r²SCAN run on orthorhombic CsNbB2O6 [Pmn2_1] finished: shear modulus of elasticity = 27 GPa, tensile modulus = 71 GPa
PBEsol run on rhombohedral Ga3Rh5O12 [R3], temperature: 300 finished: κ_lat,c (300 K, BTE, PBEsol) = 24.43 W/(m K)
r2SCAN+rVV10 run on Tb4Mn3GeO14 [R-3m] finished: E_form = -3.00 eV per atom
r2SCAN+rVV10 run on Sr2SiS4 [Fddd] finished: computed direct gap E_g^dir = 3.26 eV; vs experiment: Sr2SiS4 (P21/m): optical gap 4.35 eV (roughly, the onset of absorption, at an unstated temperature, by diffuse reflectance, on a powder)
r²SCAN run on tetragonal BaZn3S4 [I-42m] finished: shear modulus of elasticity = 17 GPa, tensile modulus = 47 GPa
r2SCAN+rVV10 run on orthorhombic AcTe3 [Cmcm] finished: E_form = -1.25 eV per atom
r2SCAN+rVV10 run on monoclinic TiWMoO8 [P2_1] finished: volumetric mass density = 6.00 g/cm3, energy relative to the most stable decomposition products = 21 meV per atom
r²SCAN run on tetragonal DyCuZnSi2 [I-4m2] finished: E_form = -0.51 eV per atom
r²SCAN run on Nd2BiO [P4/nmm] finished: volume = 25.0 Å3/atom
r²SCAN run on gamma-MoC, (30-31) facet finished: surface formation energy = 3.48 J m⁻²
r2SCAN+rVV10 run on triclinic NaW2SbO8 [P-1] finished: E_form = -2.14 eV per atom
r2SCAN+rVV10 run on K2NaMoO3F3 [R3] finished: bulk modulus = 53 GPa
HSE06 run on trigonal FeAlBP3O12 [P-3], temperature: 300 finished: 4-phonon scattering normalised by total scattering for heat-transporting modes at 300 K (phonon Boltzmann equation, HSE06 hybrid DFT) = 16.5 %, HSE06 BTE mean free path Λ_50 at 50% thermal conductivity accumulation at 300 K = 48.8 nm
r²SCAN run on monoclinic Hf4Si3AsTe4 [P2_1/m] finished: bulk modulus = 40 GPa
r²SCAN run on monoclinic Mn2Al15C8 [P2/c], (100) facet finished: surface formation energy = 1.05 J m⁻²
r2SCAN0 run on Hf2ZrO6 [I4/m] finished: net magnetic moment μ = 0.00 μB/atom
r2SCAN+DMFT at 600 K, paramagnetic, with an assumed rate for phonons run on tetragonal V4O5 [I4/m], double counting: following, bands: r2scan, kelvin: 600 finished: dc resistivity ρ at T = 600 K (DMFT) = 314 μΩ·cm, Seebeck coefficient S at T = 600 K from dynamical mean-field theory = 44 uV/K
r²SCAN run on cubic perovskite BaSiO3 [Pm-3m], (100) surface (remark: perhaps lowered by a distortion) finished: surface formation energy = 0.57 J m⁻²
r2SCAN+rVV10 run on rhombohedral MoPt3Sb12 [R-3] finished: shear modulus of elasticity = 54 GPa, tensile modulus = 135 GPa
r²SCAN run on Nb3C2N [P63/mmc] finished: volume = 11.2 Å3/atom
r²SCAN run on Zr2Ti2Mo [R-3m] finished: bulk modulus = 121 GPa
Boltzmann equation in r2SCAN run on triclinic Cs3AgAl4O8 [P-1], temperature: 300 finished: r2SCAN direction-averaged lattice thermal conductivity κ_L at 300 K = 1.24 W/(m K), r2SCAN BTE phonon thermal conductivity κ_ph in the direction of poorest heat conduction at 300 K = 0.32 W/(m K), κ_L anisotropy (max/min) at 300 K from the r²SCAN phonon BTE = 5.88, average relative linewidth ⟨Γ/ω⟩ at 300 K from the r2SCAN phonon Boltzmann equation = 3.11 %, ratio of coherence conductivity κ_c to total lattice thermal conductivity κ_L at 300 K (BTE with the r2SCAN functional) = 30.94 %
r2SCAN+rVV10 run on rhombohedral Ge4As2Te7 [R3m] finished: volume = 27.4 Å3/atom
r²SCAN run on IrPO4 [Imma] finished: volume = 12.5 Å3/atom